DFT (PBEsol) run on full-Heusler TiFe2Ge [Fm-3m, No. 225] finished: polycrystalline P-wave velocity = 7.114 km/s, shear sound speed (polycrystalline) = 4.076 km/s, elastic Debye temperature θD = 594.7 K
DFT (PBEsol) run on RbRhS2 [R-3m, No. 166] finished: me* = 0.35 m_e
HISS+SOC run on Mg2AgF5 [Cmcm, No. 63], +2% (001) biaxial strain, out-of-plane dimension fixed finished: calculated band gap Eg = 5.3 eV
DFT (r2SCAN) run on Y4GeBiSe2 [Imma], at 1.5 GPa finished: cell parameter a = 8.353 Å, lattice constant b = 8.382 Å, cell length c = 11.84 Å, density ρ = 6.372 g/cm^3, average nearest-neighbor distance = 2.918 Å, shortest Se nearest-neighbour distance = 2.905 Å
PET-MAD-S 1.6 (machine-learned potential) run on SrCa2MoN4 [Pmn2_1, No. 31] finished: lowest q = 0 optical phonon frequency ν_opt (minus sign if imaginary) = 82.89 1/cm
mTASK run on Ga5P2AsSb2 [I-4m2, No. 119] finished: me* = 0.10 m_e
DFT (r2SCAN) run on Li4Co7O16 [P21] (remark: doubtful: two programs disagree under PBEsol) finished: magnetic moment = 0.4 μ_B/atom
revTPSS run on LaScOTe2 [P4/nmm, No. 129] finished: optical reflectance for 589 nm light = 37.00 %, n(589 nm) = 3.657, 589 nm extinction coefficient = 1.236, n(193 nm) = 1.793, 193 nm extinction coefficient = 1.742
LAK run on Nb3B4 [Immm], +2% biaxial strain in the (100) plane finished: electronic density of states near the Fermi level (within about 0.2 eV) = 0.292 states/eV per atom
rigid-ion Morse (force field) run on Ca2ZrO4 [I4/mmm] (remark: without LO-TO splitting) finished: highest Γ-point phonon frequency = 978 1/cm
optPBE-vdW run on RuNiCu5Al [Pmm2, No. 25], at 2 GPa finished: V/N = 12 Å^3/atom
rVV10 run on Ga2S3 [R-3m], at 4.5 GPa finished: V/N = 18 Å^3/atom [expt.: Ga2S3 (Cc) at ambient pressure: volume = 21.34 Å³/atom (294 K, diffraction)]